According to DFT (r2SCAN), ordered Ba₀.₅Sr₀.₅TiN₂ (space group No. 99) (remark: without LO-TO splitting) has a highest-frequency Γ mode without LO–TO splitting of 808 cm-1.
At the DFT (r2SCAN) level, RbVO2(SO4)·3H2O (space group P21) (remark: without LO-TO splitting) shows a highest-frequency Γ mode without LO–TO splitting of 3694 cm-1.
According to r2SCAN+U, Sr₃LaCr₂Mo₂O₁₂ (space group No. 6) (remark: has imaginary modes; without LO-TO splitting) has a highest-frequency Γ mode without LO–TO splitting of 804 cm-1.
According to DFT (r2SCAN), MgIr₂O₆ (space group No. 136) (remark: without LO-TO splitting) has a highest-frequency Γ mode without LO–TO splitting of 747 cm-1.
According to DFT (r2SCAN), TlIO3 (space group R3m) (remark: without LO-TO splitting) has a highest-frequency Γ mode without LO–TO splitting of 747 cm-1.
According to r2SCAN+U, MgFe₂PdO₆ (space group No. 146) (remark: without LO-TO splitting) has a highest-frequency Γ mode without LO–TO splitting of 636 cm-1.
According to r2SCAN+rVV10, AgCN (space group No. 160) (remark: without LO-TO splitting) has a highest-frequency Γ mode without LO–TO splitting of 2211 cm-1. Measurements on it find a highest zone-centre phonon of 2164 cm⁻¹ (powder, infrared spectroscopy).
At the DFT (r2SCAN) level, cryolite-type K₃YF₆ (space group No. 14) (remark: without LO-TO splitting) shows a highest-frequency Γ mode without LO–TO splitting of 464 cm-1.